Within TASK, Al3P2As (P3m1) (+2.25% biaxial strain in the (0001) plane, other dimensions held) is found to have a calculated band gap of 2.4 eV.
Within PET-MAD-S 1.6 (machine-learned potential), Cd2Zn5Te7 (#160) is found to have a bulk modulus of 44 GPa.
InAlGa2S6 (Cm) was studied in HSE06 hybrid DFT, where its mean distance from the S site to its first shell of neighbours equals 2.411 Å.
ScAu2Al (#225) was studied in DFT (PBEsol), where its density of states within about 0.2 eV of the Fermi level equals 0.449 states/eV per atom, its mean Fermi velocity equals 7.041 10⁵ m/s, its Drude plasma energy (mean over directions) equals 6.166 eV and its resistivity times mean free path, ρλ (mean over directions) equals 10.12 10⁻¹⁶ Ω m².
Within BEEF-vdW, NiAs-type AlAs (P63/mmc) (+2% uniaxial strain along [0001]) (remark: without LO-TO splitting) is found to have a highest zone-center phonon of 353 cm-1. In the lab, unstrained AlAs (zinc blende, F-43m) shows a highest zone-centre phonon of 363 cm⁻¹ (Raman).
Within r2SCAN meta-GGA, Ta2ZnGa3 (R-3m) is found to have a formation energy of -0.2 eV/atom.
Rb4SSe (#123) (+1% biaxial strain in the (001) plane, other dimensions held) was studied in r2SCAN meta-GGA, where its mean distance to the nearest neighbour equals 3.427 Å, its shortest distance from Rb to its first shell of neighbours equals 3.417 Å and its longest distance from Rb to its first shell of neighbours equals 4.068 Å.
Within DFT (PBEsol), MgZn2Ge3As6 (#5) is found to have a volume of 23 Å³/atom.
TiNBr (#166) was studied in r2SCAN+rVV10, where its volume equals 16 Å³/atom. Experiment gives TiNBr (Pmmn) a volume of 18.26 Å³/atom (diffraction).
Within TPSS, Fe4Si3Ge (#229) is found to have a formation energy of -0.4 eV/atom.
Na4Be4As3P (#107) was studied in HSE06 hybrid DFT (remark: doubtful: it includes the strain energy of another functional's geometry), where its energy of mixing from NaBeP and NaBeAs in the P4/nmm structure equals 1.558 meV/atom.
LT-TiPtGe (+1.6% biaxial strain in the (001) plane) was studied in DFT (PBEsol), where its lowest optical phonon at the zone centre (negative if imaginary) equals 192.3 cm⁻¹.
Within DFT-LDA, Zn4S2SeTe (I-42m) is found to have a volume of 21 Å³/atom.
Y3RhAl3Ge2 (P-62m) was studied in DFT-LDA (remark: doubtful: it includes the strain energy of another functional's geometry), where its formation energy equals -1.0 eV/atom.
Within DFT (PBEsol), B27 TiSi (+1% biaxial strain in the (001) plane) is found to have an electron-phonon coupling constant λ of 0.118 and an electrons' mean free path at 300 K of 15.23 nm.
Within WC, hcp Pb (#194) (started as hcp) is found to have a density of states within about 0.2 eV of the Fermi level of 0.536 states/eV per atom and a mean Fermi velocity of 11.92 10⁵ m/s.